First-principles data

Task: estimate the r2SCAN meta-GGA result for MnFe₅Al₄ in Pmmm, No. 47.
Answer: formation energy -0.2 eV per atom

Q: What does r2SCAN+DMFT at 600 K, paramagnetic give for K2NiF4-type Sr₂MnO₄?
A: The instantaneous local moment by DMFT is 3.099 μB and the lasting local moment by DMFT is 2.90 μB.

Task: estimate the r2SCAN+DMFT at 600 K with a fixed double counting result for Ti5Hg2C3 in R-3m.
Answer: magnetic ions' share of the states at the poorer edge of the gap by DMFT, taken as 0 if there is no gap or a wide band sets it 0.00 %

Task: estimate the r2SCAN meta-GGA result for L12 PtCu₃.
Answer: shear modulus 61 GPa and Young's modulus 166 GPa

Q: What does r2SCAN meta-GGA give for CuCdGaS₃(11-2) surface in Cm, No. 8?
A: The surface energy is 0.5 J/m².

Q: What does r2SCAN meta-GGA give for SrMg3Si4O12 in C2?
A: The shear modulus is 68 GPa and the Young's modulus is 170 GPa.

Task: estimate the r2SCAN meta-GGA result for Cs2V3O8 in P4bm.
Answer: formation energy -2.6 eV per atom

Task: estimate the r2SCAN meta-GGA result for Sr₃Al₂O₆ (tristrontium aluminate) in P2₁/c, No. 14.
Answer: density 4.41 g/cm³, energy above competing phases 63 meV/atom and cohesive energy 5.84 eV/atom

As measured, Bi2MnTe4 (R-3m) has a volume of 31.69 Å³/atom (diffraction).
Task: estimate the r2SCAN+rVV10 result for Bi2MnTe4 in R-3m.
Answer: volume 32 Å³ per atom

Q: What does derived from r2SCAN and from diffusion Monte Carlo on cohesion (with LDA's fixed nodes) give for β-boric oxide in Cmc2₁, No. 36?
A: The cohesive energy per volume by diffusion Monte Carlo is 0.899 eV/Å³.

Q: What does r2SCAN meta-GGA give for Ba₄Ir₂O₉ in P-3m1, No. 164?
A: The volume is 16 Å³ per atom.

Q: What does r2SCAN+rVV10 give for GeAs₄Se₈ in F-43m, No. 216?
A: The density is 5.04 g/cm³, the energy above competing phases is 47 meV/atom and the cohesive energy is 3.04 eV/atom.